Bi3AlO6 (R3) by revPBE => computed maximum bandgap in the neighbourhood of the Fermi energy 2.366 eV, computed HOMO-LUMO gap 2.366 eV
ordered PbZr0.5Ti0.5O3 (010) surface (Amm2), 4.0 Å slab by PBE => E_surf 0.88 J/m²
CdZn2O3 (Cmc21) by PBE (remark: doubtful: the gap is so narrow that the bands may be inverted) => hole effective mass (harmonic mean over directions) 0.192 m_0
HfZrCN (11-20) surface (R3m), 6.5 Å slab by PBEsol => E_vac − E_F 3.42 eV
rock-salt PbSe (Fm-3m), (110) surface, 6.6 Å film by r²SCAN+rVV10 => E_surf 0.73 J/m²
SiO2 (P1) by PBEsol => computed maximum bandgap in the neighbourhood of the Fermi energy 5.734 eV, computed HOMO-LUMO gap 5.734 eV [measured: SiO2 (phase not stated): band gap = 9.0 eV (300 K)]
PtSSe (P2_1/m), nanosheet, thickness 1 layer by PBE+rVV10L (remark: doubtful: it includes the strain energy of another functional's geometry) => formation energy per atom -0.32 eV atom⁻¹
MgMn6SnGe5 (P-6m2) by PET-OMat-S (machine-learned potential) => S-wave velocity of the polycrystalline material 3.072 km/s, elastic-constant Debye temperature T_D 412.8 K
Sc5AlN6 (100) surface (C2/m), 20.1 Å slab by PBE => average nearest-neighbor distance 2.172 angstrom, slab thickness d between the centres of the outermost atoms 17.71 angstrom, shortest interatomic distance 2.102 angstrom
Pb2Si4C3Ge3 (Cm) by PET-OMat-S (machine-learned potential) => atomic volume 17.3 Å3/atom
alpha-SnSe, nanosheet, 4-layer by rev-vdW-DF2 => computed VBM–CBM gap 0.67 eV [measured: SnSe (alpha phase, Pnma): band gap = 1.4 eV (few layers, film, 6 layers, 4.2 K, scanning tunneling spectroscopy)]
ordered Ta0.6Nb0.4 (C2/m), Pb at the Ta position (Pb_Ta) (site 2 of 2), on 1 of 15 sublattice sites by SCAN => DOS within ~0.4 eV of E_F 1.038 states/eV per atom
CdZnNF (P3m1), (11-20) surface, 5.1 Å film by PBE => electron affinity 4.72 eV
ordered SnSe0.5Te0.5 (R-3m), Cl at the Se position (Cl_Se), on 1 of 7 sublattice sites by PBE => length of lattice vector a 4.440 angstrom, unit cell dimension c 21.70 angstrom, doped-site bond distance d_avg, averaged over the 6 nearest neighbours 3.208 angstrom, relative change in mean atomic volume 2.178 %
NiPt (P-6m2), (11-20) surface, 6.7 Å film by PBEsol => E_vac − E_F 5.01 eV
AlGaMgO4 (11-20) surface (R3m), 4.8 Å slab by BLYP => electron affinity 3.44 eV